Q: What does r²SCAN+U give for MgVICl<sub>3</sub> in P3m1, no. 156?
A: The atomic volume is 26.0 Å³ per atom.

Q: What does DFT-PBE give for Sr<sub>2</sub>Ge in Fm-3m, no. 225?
A: The atomic volume is 37.8 Å³ per atom.
In experiments on Sr2Ge (Pnma), the volume is 33.67 Å³/atom (diffraction).

Task: estimate the DFT-r2SCAN result for BaSrZr<sub>2</sub>O<sub>6</sub> in Imm2, no. 44.
Answer: atomic volume 14.4 Å³ per atom

Task: estimate the r²SCAN+U result for BaSrMn<sub>2</sub>O<sub>6</sub> in P-6m2, no. 187.
Answer: atomic volume 13.1 Å³ per atom

Q: What does DFT-r2SCAN give for TiP<sub>2</sub> in C2/m, no. 12?
A: The atomic volume is 15.5 Å³ per atom.

Q: What does r²SCAN+D4 give for AsCl<sub>3</sub> in Pnma, no. 62?
A: The atomic volume is 28.4 Å³ per atom.

Task: estimate the DFT-r2SCAN result for cubic K₂RuSbO₆ in P23.
Answer: atomic volume 14.5 Å³ per atom

Q: What does DFT-r2SCAN give for BeAl<sub>2</sub>O<sub>4</sub> in P6<sub>3</sub>mc, no. 186?
A: The atomic volume is 8.1 Å³ per atom.
As measured, BeAl2O4 (Pnma) has a volume of 8.14 Å³/atom (diffraction).

Q: What does DFT-HSE06 give for CuGaSeS in I2<sub>1</sub>2<sub>1</sub>2<sub>1</sub>, no. 24?
A: The atomic volume is 20.5 Å³ per atom.

Task: estimate the DFT-r2SCAN result for Bi<sub>4</sub>Si<sub>3</sub>O<sub>12</sub> in P-43m, no. 215 (non-spin-polarized).
Answer: atomic volume 26.9 Å³ per atom
When Bi4Si3O12 (I-43d) is measured, the volume is 14.28 Å³/atom (diffraction).

Task: estimate the DFT-r2SCAN result for hexagonal LaCl3 in P63/m.
Answer: atomic volume 27.0 Å³ per atom

Q: What does DFT-PBE give for Eu<sub>2</sub>ScTaO<sub>6</sub> in P2<sub>1</sub>/c, no. 14?
A: The atomic volume is 13.2 Å³ per atom.